Simulation summary

Crystal & Space group & Case & Functional & Remark & Result & experimental value \\
\hline
orthorhombic NbO2 & Immm, orthorhombic & - & r²SCANh & - & calculated Eg 1.82 eV & NbO2 (I41/a): band gap = 0.88 eV \\
orthorhombic Ga2TiO4Se & Ibam, orthorhombic & - & r²SCAN+U+rVV10 & - & ΔHf -2.24 eV/atom & - \\
orthorhombic LiHgAs & Pnma, orthorhombic & - & r²SCAN+rVV10 & - & D_calc 7.60 g/cm3; energy above the lowest-energy combination of other phases 100 meV/atom; cohesive energy 2.09 eV/atom; Fermi-level density of states 0.07 per eV per atom & - \\
rhombohedral Mn2CrOsO6 & R3, rhombohedral & - & r²SCAN+U & - & D_calc 7.00 g/cm3; energy above the lowest-energy combination of other phases 67 meV/atom & - \\
orthorhombic W3Mn2B4 & Imm2, orthorhombic & - & r²SCAN & - & ΔHf -0.35 eV/atom & - \\
orthorhombic NaCaBiO4 & Imma, orthorhombic & - & HSE06 & - & average volume per atom 15.6 Å3/atom & - \\
hexagonal BaCl2 (0001) surface & P63/mmc, hexagonal & - & r²SCAN+rVV10 & perhaps lowered by a distortion & specific surface energy 0.36 J m⁻² & - \\
MgZn3S4 & Pmc21 & - & HSE06 & - & calculated minimum vertical gap between the valence and conduction bands 3.34 eV & Zn0.75Mg0.25S (alloy, P63mc): band gap = 3.95 eV (film, 300 K, optical transmission) \\
orthorhombic MgAl2S4 & Pna21, orthorhombic & - & r²SCAN & - & elastic shear modulus 22 GPa; tensile modulus 55 GPa & - \\
tetragonal Tl4SnS3 & P4/ncc, tetragonal & - & r²SCAN+rVV10 & - & D_calc 7.89 g/cm3; energy above the lowest-energy combination of other phases 28 meV/atom; cohesive energy 3.18 eV/atom & density = 7.85 g/cm³ (directly measured density) \\
orthorhombic BaSrCu2S3 & Pmmm, orthorhombic & - & r²SCAN & - & average volume per atom 21.7 Å3/atom & - \\
tetragonal TiFe4Si3 & P4/mmm, tetragonal & - & r²SCAN & - & elastic shear modulus 172 GPa; tensile modulus 423 GPa & - \\
orthorhombic VRu3Si2 & Cmcm, orthorhombic & element: Ru & r²SCAN, calibrated & - & ⁹⁹Ru isomer shift -0.37 mm/s & - \\
monoclinic Fr3KPt2BiSb3 (001) surface & P21/m, monoclinic & - & r²SCAN+rVV10 & - & specific surface energy 0.23 J m⁻² & - \\
hexagonal FeCr3N8 & P-6m2, hexagonal & - & r²SCAN & the magnetic order is undecided & total magnetic moment per atom 0.00 μ_B/atom & - \\
tetragonal V4O5 & I4/m, tetragonal & element: Li & derived from the filling of voids (a learned potential's choice of filling) & - & gravimetric capacity when filled with Li 92 mAh/g & - \\